Computed values

At the SevenNet-l3i5+D3(BJ) (machine-learned potential) level, Na2SbNbO6 [R-3] shows a bulk modulus B<sub>0</sub> of 145 GPa.

At the MACE-MPA-0 (machine-learned potential) level, HfNbO4 [Pc] shows a bulk modulus B<sub>0</sub> of 218 GPa.

At the MEAM (force field) level, MnFe<sub>2</sub>Ni<sub>9</sub> [Cmmm] shows a bulk modulus B<sub>0</sub> of 183 GPa.

According to PET-OMat-S (machine-learned potential), Zr<sub>3</sub>CoNi<sub>4</sub>Si<sub>4</sub> [Pm] has a bulk modulus B<sub>0</sub> of 161 GPa.

At the SevenNet-l3i5 (machine-learned potential) level, LaMoSb<sub>3</sub> [Pbcm] shows a bulk modulus B<sub>0</sub> of 68 GPa.

Experimentally, Pt (Fm-3m) has a bulk modulus of 282.7 GPa (fcc, 298 K, derived from single-crystal elastic constants). According to r²SCAN, face-centered cubic platinum has a bulk modulus B<sub>0</sub> of 266 GPa.

At the SevenNet-l3i5 (machine-learned potential) level, BaLaRu2O6 [Fm-3m] shows a bulk modulus B<sub>0</sub> of 171 GPa.

According to PET-OMat-S (machine-learned potential), HfGe<sub>2</sub>SiO<sub>8</sub> [Cmm2] has a bulk modulus B<sub>0</sub> of 216 GPa.

At the PBE level, zinc germanium dinitride (ZnGeN<sub>2</sub>) [R3m] shows a bulk modulus B<sub>0</sub> of 145 GPa.

According to SevenNet-l3i5 (machine-learned potential), Zr3CN2 [C2/m] (C2/m order with 44% unlike pairs) has a bulk modulus B<sub>0</sub> of 233 GPa.

At the MACE-MPA-0 (machine-learned potential) level, ScInN<sub>2</sub> [C2/m] shows a bulk modulus B<sub>0</sub> of 175 GPa.

According to MACE-MPA-0+D3(BJ) (machine-learned potential), K<sub>2</sub>LaLuTe<sub>4</sub> [C2/m] has a bulk modulus B<sub>0</sub> of 27 GPa.

According to SevenNet-l3i5 (machine-learned potential), BaSrTi<sub>2</sub>S<sub>6</sub> [P4/mmm] has a bulk modulus B<sub>0</sub> of 82 GPa.

At the SevenNet-l3i5 (machine-learned potential) level, BaCuIrAs<sub>2</sub> [I-4m2] shows a bulk modulus B<sub>0</sub> of 66 GPa.

At the PBE level, In<sub>2</sub>BP<sub>2</sub>As [Imm2] shows a bulk modulus B<sub>0</sub> of 73 GPa.

At the MACE-MPA-0 (machine-learned potential) level, LaAg2Al3 [P6/mmm] shows a bulk modulus B<sub>0</sub> of 84 GPa.

At the SevenNet-0 (machine-learned potential) level, SnSi<sub>5</sub>Ge<sub>6</sub> [Pmm2] shows a bulk modulus B<sub>0</sub> of 67 GPa.

According to PET-MAD-S 1.6 (machine-learned potential), Ti<sub>3</sub>V<sub>3</sub>Al<sub>2</sub>C<sub>4</sub> [P-3m1] has a bulk modulus B<sub>0</sub> of 156 GPa.

According to PET-OMat-S (machine-learned potential), Sn<sub>3</sub>Ge<sub>2</sub>SiN<sub>8</sub> [C2/m] has a bulk modulus B<sub>0</sub> of 190 GPa.

According to PET-OMat-S (machine-learned potential), V<sub>2</sub>FeNiS<sub>2</sub> [Pm] has a bulk modulus B<sub>0</sub> of 142 GPa.

According to PET-OMat-S (machine-learned potential), Ta<sub>3</sub>TiSi<sub>4</sub> [Pm-3m] has a bulk modulus B<sub>0</sub> of 141 GPa.

According to GFN1-xTB (tight binding), RhCo<sub>3</sub>Si<sub>4</sub> [R3] has a bulk modulus B<sub>0</sub> of 178 GPa.

According to PET-MAD-S 1.6 (machine-learned potential), HgSrN [P42/mmc] has a bulk modulus B<sub>0</sub> of 58 GPa.

At the SevenNet-l3i5 (machine-learned potential) level, MgCu2Zn3O6 [R3] shows a bulk modulus B<sub>0</sub> of 114 GPa.

According to MACE-MPA-0 (machine-learned potential), NiAg [R-3m] has a bulk modulus B<sub>0</sub> of 123 GPa.

At the SevenNet-0 (machine-learned potential) level, HfSnZr<sub>2</sub>O<sub>6</sub>Te<sub>2</sub> [Fmm2] shows a bulk modulus B<sub>0</sub> of 28 GPa.

According to MACE-MPA-0 (machine-learned potential), RuPt<sub>2</sub>NiSi<sub>4</sub> [Pm] has a bulk modulus B<sub>0</sub> of 180 GPa.

According to PBEsol, ZnHgS<sub>2</sub> [P-4m2] has a bulk modulus B<sub>0</sub> of 69 GPa.

According to PET-OMat-S (machine-learned potential), Ta<sub>3</sub>Ag<sub>3</sub>Sn<sub>2</sub> [P4mm] has a bulk modulus B<sub>0</sub> of 112 GPa.

As measured, NiO (Fm-3m) has a bulk modulus of 192 GPa (low-pressure distorted rock salt, powder, 295 K, synchrotron XRD in diamond anvil cell). According to PBE, rock-salt nickelous oxide (remark: not the ground state; doubtful) has a bulk modulus B<sub>0</sub> of 168 GPa.

In experiments on CdSe (P63mc), the bulk modulus is 53.4 GPa. At the PBE level, wurtzite cadmium(II) selenide [P6<sub>3</sub>mc] shows a bulk modulus B<sub>0</sub> of 45 GPa.

According to SevenNet-0 (machine-learned potential), β1-K2ThF6 has a bulk modulus B<sub>0</sub> of 42 GPa.